| formula | symmetry | method | result | measured |
|---|---|---|---|---|
| CuScS2 | Pnma, no. 62 | DD-r2SCANH with spin-orbit coupling | computed electronic band gap 2.1 eV | CuScS2 (P3m1): band gap 2.05 eV (powder, diffuse reflection spectroscopy) |
| barium lithium fluoride | Pm-3m, no. 221 | r2SCAN | fraction of the positive contribution to thermal expansion canceled by modes with negative Grüneisen parameters at 300 K (r2SCAN) 0.0 %; Young's modulus × (r2SCAN average linear CTE at 300 K)² 93.1 J/(m³ K²) | - |
| Li5NdB16O28 | P1 | r2SCAN, Reuss's bound at 300 K | bulk modulus (Reuss bound) at 300 K calculated with r²SCAN 48.3 GPa | - |
| CsTlI3 | R-3, no. 148 | r2SCAN+rVV10 | hole effective mass in the heaviest direction 0.73 m_0; separation ΔE between the top valence band and the next lower band at the hole band edge 0.71 eV; minimum CB to CB+1 separation ΔE_min around the CBM 4.03 eV; smallest separation ΔE_min to the next band for near-edge hole states 0.62 eV; maximum electron or hole effective mass over all directions 0.73 m_0; larger of the electron and hole density-of-states effective masses 3.36 m_0 | - |
| zirconium sulfocarbide MAX phase | P6_3/mmc, no. 194 | linear response in PBEsol | electron-phonon coupling strength 0.14 | - |
| YRhP | P6_3/mmc, no. 194 | PET-OMAD, Reuss's bound at 300 K, on a structure that the potential relaxed and DFT didn't | Reuss-averaged bulk modulus B_R at 300 K (ML potential) 121.2 GPa | - |
| CsSbAsF7 | P1, no. 1 | r2SCAN | net magnetic moment μ 0.0 μB/atom | - |
| Ti2TaRe | I4/mmm | isotropic Eliashberg theory in PBEsol | superconducting critical temperature T_c from the isotropic Eliashberg equations 7.0 K | - |